| Formula | Space group | System | Theory | Remark | Result | experiment |
|---|---|---|---|---|---|---|
| ordered W$_{0.5}$Mo$_{0.5}$Se$_2$ | - | two-dimensional structure, -1.6% equibiaxial in-plane strain | optB86b-vdW | - | direction-averaged hole mass m$_h$ (harmonic mean) 0.560 m₀ | - |
| Na$_2$HgO$_2$ | I4/mmm | +2.4% (001) biaxial strain, out-of-plane dimension fixed | GLLB-SC | doubtful | direction-averaged hole mass m$_h$ (harmonic mean) 2.777 m₀ | - |
| Pb$_2$HfZrO$_6$ | P4/mmm | - | vdW-DF-cx | doubtful | direction-averaged hole mass m$_h$ (harmonic mean) 1.614 m₀ | - |
| ordered MoS$_{0.25}$Se$_{1.75}$ | Pm | uniaxially strained by +2.4% along [100], zero transverse strain | GFN1-xTB (tight binding) | doubtful: it relaxed to a cell whose proportions differ from the given one's by over 8% | direction-averaged hole mass m$_h$ (harmonic mean) 1.258 m₀; ΔE vs. the undeformed cell 4.388 meV per atom; applied uniaxial stress (σ > 0 for tension) 2.848 GPa | - |
| AgCuCl$_2$ | P3m1 | - | LDA | - | direction-averaged hole mass m$_h$ (harmonic mean) 0.665 m₀ | - |
| cubic perovskite lanthanum aluminate | - | biaxial ε$_∥$ = -1%, (111) plane | r²SCAN | doubtful | direction-averaged hole mass m$_h$ (harmonic mean) 0.914 m₀ | - |
| Ga$_3$AlAs$_3$Sb | Amm2 | - | GGA-PBEsol | doubtful: the gap is so narrow that the bands may be inverted | direction-averaged hole mass m$_h$ (harmonic mean) 0.068 m₀ | - |
| CuPt-ordered GaP$_{0.5}$As$_{0.5}$ | - | in the Al$_2$PAs lattice | GGA-PBE | - | direction-averaged hole mass m$_h$ (harmonic mean) 0.120 m₀ | - |
| Cd2SSe | R3m | - | vdW-DF | - | direction-averaged hole mass m$_h$ (harmonic mean) 0.248 m₀ | - |
| Hf$_2$ZrS$_3$Se$_3$ | - | two-dimensional structure, +1% uniaxial strain along the shortest lattice vector | GGA-PBEsol | - | direction-averaged hole mass m$_h$ (harmonic mean) 0.194 m₀; ΔE vs. the undeformed cell 0.834 meV per atom; uniaxial membrane stress (negative in compression) 0.728 N/m | - |
| RbO | Immm | - | GGA-PBE | - | direction-averaged hole mass m$_h$ (harmonic mean) 3.010 m₀ | - |
| SnSi$_2$O$_6$ | C2 | under 8 GPa | GLLB-SC | doubtful | direction-averaged hole mass m$_h$ (harmonic mean) 2.204 m₀ | - |
| LuAlNb$_2$O$_8$ | Cm | - | r²SCAN | doubtful | direction-averaged hole mass m$_h$ (harmonic mean) 5.227 m₀ | - |
| ordered Sc$_{0.8}$In$_{0.2}$N | Immm | - | LDA | - | direction-averaged hole mass m$_h$ (harmonic mean) 0.468 m₀ | - |
| NaLiNb$_2$O$_6$ | R3 | biaxial ε$_∥$ = +2%, (0001) plane | GGA-PBE | - | direction-averaged hole mass m$_h$ (harmonic mean) 3.089 m₀ | - |
| ScBN2 | Pna21 | - | rev-vdW-DF2 | - | direction-averaged hole mass m$_h$ (harmonic mean) 1.047 m₀ | - |
| ZrPI | - | sheet, +3% biaxial strain in its plane | r²SCAN | - | direction-averaged hole mass m$_h$ (harmonic mean) 2.425 m₀; ΔE vs. the undeformed cell 16.78 meV per atom; avg. in-plane σ$_{2D}$ (tension > 0) 1.911 N/m | - |
| copper gallium sulfide (CuGaS$_2$) | P6$_3$/mmc | - | GGA-PBEsol | - | direction-averaged hole mass m$_h$ (harmonic mean) 0.600 m₀; Hill-averaged shear modulus G$_H$ 19.83 GPa; E$_{VRH}$ 54.79 GPa; elastic stiffness coefficient c$_{11}$ 99.27 GPa; elastic stiffness coefficient c$_{12}$ 40.60 GPa | CuGaS2 (I-42d): hole mass 0.69 m_e (single crystal, Hall-effect analysis) |
| ordered W$_{0.25}$Mo$_{0.75}$Te$_2$ | Pmm2 | - | r²SCAN | doubtful | direction-averaged hole mass m$_h$ (harmonic mean) 1.320 m₀ | - |
| ordered Sn$_{1.5}$Ge$_{1.5}$N$_4$ | Pm | biaxial ε$_∥$ = +1.5%, (001) plane | GGA-PBEsol | doubtful | direction-averaged hole mass m$_h$ (harmonic mean) 3.669 m₀ | - |
| AlB$_2$N$_3$ | Cmc2$_1$ | biaxial ε$_∥$ = +1.6%, (010) plane | r²SCAN | - | direction-averaged hole mass m$_h$ (harmonic mean) 0.991 m₀; ΔE vs. the undeformed cell 6.152 meV per atom; mean in-plane stress σ$_∥$ (positive = tensile) 8.786 GPa | - |
| CsSrBr3 | Pnma | - | r²SCAN | - | direction-averaged hole mass m$_h$ (harmonic mean) 1.417 m₀ | - |
| Sn$_2$Ge$_3$SiN$_8$ | C2 | +3.6% (001) biaxial strain, out-of-plane dimension fixed | PBE+D3 | doubtful | direction-averaged hole mass m$_h$ (harmonic mean) 1.746 m₀ | - |
| CuInGeS$_4$ | I-4 | - | GGA-PBE | - | direction-averaged hole mass m$_h$ (harmonic mean) 0.513 m₀ | - |
| ferroelectric lithium tantalate | - | biaxial ε$_∥$ = -1.2%, (11-20) plane | GGA-PBEsol | doubtful | direction-averaged hole mass m$_h$ (harmonic mean) 2.411 m₀ | - |
| NaLaHf$_2$O$_6$ | Amm2 | - | GGA-PBEsol | - | direction-averaged hole mass m$_h$ (harmonic mean) 1.387 m₀ | - |
| HfSiC$_2$ | P3m1 | - | GGA-PBE | - | direction-averaged hole mass m$_h$ (harmonic mean) 1.102 m₀ | - |
| ordered InSe$_{0.5}$S$_{0.5}$ | P-6m2 | - | PBE+D3(BJ) | - | direction-averaged hole mass m$_h$ (harmonic mean) 0.181 m₀ | - |
| InGa5N6 | Cm | +2% uniaxial strain along [100] | PBE+D3(BJ) | - | direction-averaged hole mass m$_h$ (harmonic mean) 0.374 m₀ | - |
| InAlO$_3$ | R-3c | - | r²SCAN | - | direction-averaged hole mass m$_h$ (harmonic mean) 1.866 m₀ | - |
| AlGa3O6 | Cm | +1% biaxial strain in the (010) plane | PBE+D3(BJ) | - | direction-averaged hole mass m$_h$ (harmonic mean) 3.320 m₀ | - |
| thortveitite-type cadmium pyroarsenate | - | biaxial ε$_∥$ = +0.75%, (001) plane | LDA | - | direction-averaged hole mass m$_h$ (harmonic mean) 1.533 m₀; ΔE vs. the undeformed cell 0.457 meV per atom; mean in-plane stress σ$_∥$ (positive = tensile) 0.732 GPa | - |